Computed values

| Formula | Space group | Case | Functional | Remark | Result | expt. |
|---|---|---|---|---|---|---|
| VReS3Se | P3m1 | - | PET-OMat-S (machine-learned potential) | doubtful: it includes the strain energy of another functional's geometry | energy of formation -0.54 eV per atom | - |
| MgCdGe2P4 | I-4 | - | AM05 | - | computed smallest direct gap 1.294 eV | - |
| YAu | Cmcm | using the YPd cell parameters | PBEsol | without LO-TO splitting | top optical phonon 190 cm⁻¹ | - |
| Ca2AuAs | Fm-3m | - | LDA | - | volume 21.8 Å³ per atom | - |
| hcp Al | P63/mmc | +3.6% shear deformation between [1-100] and [0001] | HSE06 | without LO-TO splitting | top optical phonon 311 cm⁻¹ | - |
| Mg2Cd3SSe4 | R3m | - | PET-MAD-S 1.6 (machine-learned potential) | - | shear modulus (Hill average) 16.80 GPa; Young's modulus (Hill average) 45.35 GPa; elastic constant C11 77.17 GPa; elastic constant C12 38.63 GPa; elastic constant C13 34.35 GPa; elastic constant C33 83.88 GPa | - |
| AlB3N4 | P-4m2 | -1.5% uniaxial strain parallel to [110] | vdW-DF3-opt1 | - | volume 6.9 Å³ per atom | - |
| HgCrF6 | R-3 | - | PET-OMat-S (machine-learned potential) | without LO-TO splitting | top optical phonon 609 cm⁻¹ | - |
| La3HfSc2Ga6 | Cmmm | - | BLYP | doubtful: it includes the strain energy of another functional's geometry | energy of formation -0.44 eV per atom | - |
| Ti2CuAg3 | P-6m2 | biaxially strained by +0.75% in the (11-20) plane | r2SCAN | without LO-TO splitting | top optical phonon 212 cm⁻¹ | - |
| FeAu | P4/nmm | - | OFR2 | - | density of states within about 0.2 eV of the Fermi level 0.598 states/eV per atom; mean Fermi velocity 4.853 10⁵ m/s; spin polarisation near the Fermi level -46.99 %; largest spin moment on one atom 2.683 μB | FeAu (P4/mmm): ordered moment = 2.5 μB (film, for Fe) |
| TiPdAg2 | Pmmn | - | mBEEF | - | density of states within about 0.2 eV of the Fermi level 0.639 states/eV per atom | - |
| In3GaP3Sb | Cm | - | PBEsol | - | elastic Debye temperature 273.9 K | - |
| TaGeSi | P4/mmm | - | HSE06 | - | computed band gap 0.00 eV | TaGeSi (phase not stated): band gap = 0 eV (metallic, no gap) |
| Hg6S3SeTe2 | P3m1 | - | r2SCAN+rVV10 | - | energy of formation -0.18 eV per atom | - |
| ordered Sc0.5In0.5N | R-3m | - | PBEsol | without LO-TO splitting | top optical phonon 582 cm⁻¹ | - |